Calculated properties

Q: What does GGA-PBEsol give for BaAg2TiSe4(001) surface (space group I222, orthorhombic) (slab thickness = 12.6 Å)?
A: The ionization potential is 5.06 eV.

Q: What does r²SCAN give for rock-salt lithium chloride(110) surface (slab thickness = 3.6 Å)?
A: The ionization potential is 7.37 eV.

Task: estimate the HSE06@PBE result for scheelite-type yttrium arsenate(001) surface (slab thickness = 8.4 Å).
Answer: ionization potential 8.68 eV

Task: estimate the PBE+D3(BJ) result for zinc-blende gallium(III) nitride(110) surface (slab thickness = 9.7 Å).
Answer: ionization potential 5.71 eV
Measurements on GaN (P63mc) find an ionisation energy of 7.5 eV (p-type; sum of electron affinity and band gap).

Task: estimate the GGA-PBEsol result for ordered Sn0.25Si0.75(100) surface (space group C2/m, monoclinic) (film thickness: 13.2 Å, termination: H).
Answer: ionization potential 4.64 eV

Task: estimate the HSE06@PBE result for a 2D sheet of cadmium(II) chloride (space group P-4m2, tetragonal) (1-layer).
Answer: ionization potential 8.96 eV

Task: estimate the GGA-PBEsol result for a 2D sheet of Bi2Sb2As2Se2Te7 (remark: doubtful).
Answer: ionization potential 5.07 eV

Task: estimate the r²SCAN result for the (010) surface of Ag2S (space group Cmcm) (3.5 Å film).
Answer: ionization potential 6.07 eV

Q: What does GGA-PBE give for B3BiAsSb(11-20) surface (space group P3m1, trigonal) (slab thickness = 3.7 Å)?
A: The ionization potential is 4.78 eV.

Task: estimate the GGA-PBEsol result for chalcopyrite Ga0.5Al0.5P(110) surface (slab thickness = 9.6 Å).
Answer: ionization potential 5.54 eV

Task: estimate the LAK result for β-tin(IV) nitride(0001) surface (slab thickness = 6.9 Å).
Answer: ionization potential 6.10 eV
Experimentally, Sn3N4 (Fd-3m) has an ionisation energy of 5.9 eV (film).

Task: estimate the r²SCAN result for the (010) surface of HfZrO4 (space group Pc) (5.2 Å film).
Answer: ionization potential 7.61 eV

Q: What does LDA give for a 2D sheet of ordered GeS0.5Se0.25Te0.25 (space group Cm, monoclinic) (2-layer slab) (remark: doubtful)?
A: The ionization potential is 4.89 eV.

Task: estimate the r²SCAN result for ordered Hf0.5Ti0.5O2(100) surface (space group Pmma, orthorhombic) (slab thickness = 5.8 Å).
Answer: ionization potential 6.78 eV

Task: estimate the r²SCAN result for the (11-20) surface of SnGe4SeTe4 (space group R3m) (8.4 Å film).
Answer: ionization potential 4.95 eV

Task: estimate the GGA-PBE result for the (11-20) surface of Na3YCl6 (space group R-3) (7.0 Å film).
Answer: ionization potential 7.07 eV